rev-vdW-DF2 gives monoclinic PtS2Se2Sn [C2/m] an atomic volume of 22.4 Å³/atom.

PBE predicts that a (110) slab of cubic SrH2 (strontium hydride) [Fm-3m] (10.4 Å thick layer) has a calculated smallest valence-to-conduction band gap at the same k-point of 1.460 eV.

PBEsol gives GaInP2 [Pm] a formation energy from the elements of -0.28 eV per atom.

r2SCAN predicts that rhombohedral HMn2N [R-3m] has an average DOS within approximately ±0.4 eV of the Fermi level of 0.481 states/eV per atom, a degree of spin polarisation around EF of 4.04 % and a maximum atom-resolved spin moment of 2.683 Bohr magnetons.

PBE predicts that a P_{Se} center (next to 2 Sc and 2 Zr) in orthorhombic As2Sc2Se2Zr [Pmmm] (site fraction 1/8) has a substitution energy E_sub of 0.98 eV.

r2SCAN+D3(BJ) gives a S_{Ga}⁰ center (next to 1 Ga and 3 Se) in hexagonal Ga2SSe [P-6m2] (simulation box of 32 atoms) a total magnetization of the cell of 1.001 Bohr magnetons and a maximum atom-resolved spin moment of 0.338 Bohr magnetons.

HSE06@PBE gives a sheet of SrH4O3 [Pmc21] (2 layers) an electron affinity χ of 1.86 eV.

PBEsol predicts that a (11-20) slab of trigonal MgZnSe2 (magnesium zinc selenide) [P3m1] (4.1 Å thick layer) has a mean nearest-neighbour (NN) spacing of 2.405 angstrom, a film thickness measured between the outermost atomic centers of 2.574 angstrom and a shortest interatomic contact of 2.372 angstrom.

vdW-DF-cx gives MnFe2Pt3Ni6 [Pmm2] (remark: doubtful: it includes the strain energy of another functional's geometry) a formation energy from the elements of -0.17 eV per atom.

PBE predicts that a (110) film of WGeSi (about 9 Å thick, with Pt for the outermost Ge) has a mean nearest-neighbour (NN) spacing of 2.609 angstrom, a thickness between the outermost atoms of 7.458 angstrom and a shortest interatomic distance between a substituted site and the remainder of the film of 2.688 angstrom.

PBEsol gives a (0001) slab of hcp Tl (5.6 Å thick layer) an E_vac − EF of 3.81 eV. In experiments on Tl (P63/mmc), the work function is 3.84 eV (compiled value for the polycrystalline element).

PBE+D3 gives a (110) slab of chalcopyrite As2MgSn [I-42d] (6.5 Å thick layer) an electron affinity χ of 4.57 eV.

LAK predicts that a F_{O} center in rhombohedral ClIO [R-3] (site fraction 1/12) (remark: doubtful: it includes the strain energy of another functional's geometry) has a substitution energy E_sub of -0.92 eV.

WC predicts that trigonal TaNbC (tantalum niobium carbide) [P3m1] (remark: doubtful: it includes the strain energy of another functional's geometry) has a formation energy from the elements of -0.61 eV per atom.

PW91 predicts that a V_{As}⁰ center (site 3 of 4) in triclinic AlAs4Ga4P [P1] (30-atom supercell, elemental reference states) (remark: doubtful: it includes the strain energy of another functional's geometry) has a formation energy E_f of 2.84 eV.

PBEsol predicts that a (100) slab of α-F2HK [I4/mcm] (5.6 Å thick layer) has a surface energy of 0.22 J/m^2.

SevenNet-0 (machine-learned potential) predicts that a Hf_{Zr}⁰ center in monoclinic Hf2ZrTiN4 (hafnium zirconium titanium nitride) [P2/m] (32-atom supercell, elemental reference states) has a formation energy E_f of -0.25 eV.

r2SCAN+rVV10 predicts that a Mg_{Tl} center in cubic Li3TlTe3 (lithium thallium telluride) [Pm-3m] (site fraction 1/8) (remark: doubtful) has a substitution energy E_sub of -1.19 eV.

PBEsol predicts that a (001) slab of diamond-cubic Ge (d_slab = 5.7 Å, hydrogen termination) has an electron affinity χ of 3.27 eV.

PBE predicts that a F_{O} center (site 2 of 3) in tetragonal Pb2ZrTiO6 (lead zirconium titanium oxide) [I4mm] (site fraction 1/18) (remark: doubtful: the moment doesn't fit the electron count, so bands are partly filled on this k-mesh) has a total magnetization of the cell of 0.778 Bohr magnetons and a maximum atom-resolved spin moment of 0.291 Bohr magnetons.

PW91 predicts that CsKTe3 [Cmc21] (remark: doubtful: it includes the strain energy of another functional's geometry) has a formation energy from the elements of -0.83 eV per atom.

optB86b-vdW predicts that a (11-20) slab of trigonal BeZnO2 (beryllium zinc oxide) [P3m1] (4.5 Å thick layer) (remark: doubtful: it includes the strain energy of another functional's geometry) has a surface energy of 1.04 J/m^2.

optB88-vdW predicts that the (010) surface of Pt2GeSi [P21/m] (7.3 Å film) has an E_vac − EF of 4.94 eV.

r2SCAN gives HfSnSO3 [Cm] a CBM effective mass of 0.43 m0.

PBE0@PBE predicts that a sheet of HfSn2Se6 [C2/m] (1 layer) has a calculated energy band gap of 1.68 eV.

vdW-DF2 predicts that rhombohedral TiAlGa2O6 (titanium aluminum gallium oxide) [R3] (remark: doubtful: it includes the strain energy of another functional's geometry) has a mixing energy relative to AlGa3O6 and Ti3AlO6 in the R3 structure of 38.07 meV/atom.

PBE gives a Sb_{Se} center in hexagonal MoSSe [P-6m2] (site fraction 1/8) (remark: doubtful) a total magnetization of the cell of 0.205 Bohr magnetons and a maximum atom-resolved spin moment of 0.024 Bohr magnetons.

r2SCAN predicts that a V_{S}⁰ center (3-fold site) in a sheet of TiS3 (titanium sulfide) (in the sulfur-rich limit, using a cell of 32 atoms) has a formation energy E_f of 0.30 eV.

rVV10 gives As substituting for Te (site 3 of 5) in Mo4Se3Te5 [Cm] (20% As) a mean distance between the dopant and its 3 nearest neighbours of 2.547 angstrom and a ΔV_atom/V_atom of -4.392 %.

BLYP predicts that a V_{C}⁰ center (site 1 of 6) in trigonal C2SiSn [P3m1] (simulation box of 36 atoms) (remark: doubtful: the moment doesn't fit the electron count, so bands are partly filled on this k-mesh) has a total magnetization of the cell of 1.624 Bohr magnetons and a maximum atom-resolved spin moment of 0.397 Bohr magnetons.

BLYP predicts that a (110) slab of CsCl-type AlRu (8.4 Å thick layer) has an E_vac − EF of 4.32 eV.

PBE gives a (10-10) slab of trigonal intermetallic CuAl3 [P-3m1] (4.8 Å thick layer) (remark: doubtful) an average DOS within approximately ±0.2 eV of the Fermi level of 0.210 states/eV per atom.